Computed values

Compound, Symmetry, System, Method, Remark, Result, experiment
rhombohedral germanium(IV) oxide, R32, -, PET-OMAD-S (machine-learned potential), -, volume 18.8 Å³/atom, GeO2 (P42/mnm): volume = 9.26 Å³/atom (diffraction)
ScAlN2, R-3m, -, HSEsol, doubtful: it includes the strain energy of another functional's geometry, energy relative to the P4/mmm order -108.7 meV/atom, -
monoclinic Ta2LuLaO8, P2, -, DFT (LDA), doubtful: it includes the strain energy of another functional's geometry, formation energy -3.54 eV/atom, -
monoclinic NiPtCo2Si4, Pm, +4.5% shear strain between [100] and [010], GFN1-xTB (tight binding), doubtful: it relaxed to a cell whose proportions differ from the given one's by over 8%, energy relative to the unstrained cell 4.480 meV/atom; shear stress 2.331 GPa, -
rhombohedral HfZnO3, R3c, -, DFT-PBEsol, -, mean electron effective mass 0.39 m_e, -
Pb4C3Ge, P-4m2, +2% biaxial strain in the (001) plane, DFT (r2SCAN), -, lattice constant a 3.954 Å; lattice constant c 11.34 Å; density 8.776 g/cm³; mean distance to the nearest neighbour 2.394 Å; shortest distance from Ge to its first shell of neighbours 2.703 Å; longest distance from Ge to its first shell of neighbours 2.703 Å, -
rhombohedral Al3Co4Si, R3, -0.8% biaxial strain in the (0001) plane, DFT-PBE, -, "density of states within about 0.2 eV of the Fermi level 0.771 states/eV per atom; spin polarisation near the Fermi level 2.35 %; largest spin moment on one atom 0.436 μB; energy relative to the unstrained cell 1.711 meV/atom; mean in-plane stress, positive in tension -2.688 GPa", -
orthorhombic InGaAsBi, Pmm2, on the lattice of InGaAsSb, DFT-PBE, "doubtful: differences from other cells or methods may come from unequal k-meshes, smearings or other settings; without LO-TO splitting", highest zone-center phonon frequency 212 cm-1, -
NaTi2CAs, P4mm, -1.2% uniaxial strain along [100], MACE-MPA-0 (machine-learned potential), -, "energy relative to the unstrained cell 0.531 meV/atom; uniaxial stress, positive in tension -0.699 GPa", -
Be3B2O6, P42/mnm, -2% uniaxial strain along [100], DFT (LDA), -, computed band gap 7.33 eV, -
trigonal Ga4TeSeS2, P3m1, -1% biaxial strain in the (0001) plane, PBE+D3(BJ), -, "energy relative to the unstrained cell 1.893 meV/atom; mean in-plane stress, positive in tension -1.154 GPa", -
cubic AlNiCo, F-43m, -, DFT (r2SCAN), -, density of states within about 0.2 eV of the Fermi level 1.396 states/eV per atom; mean Fermi velocity 2.131 10⁵ m/s; spin polarisation near the Fermi level -72.19 %; largest spin moment on one atom 1.799 μB, -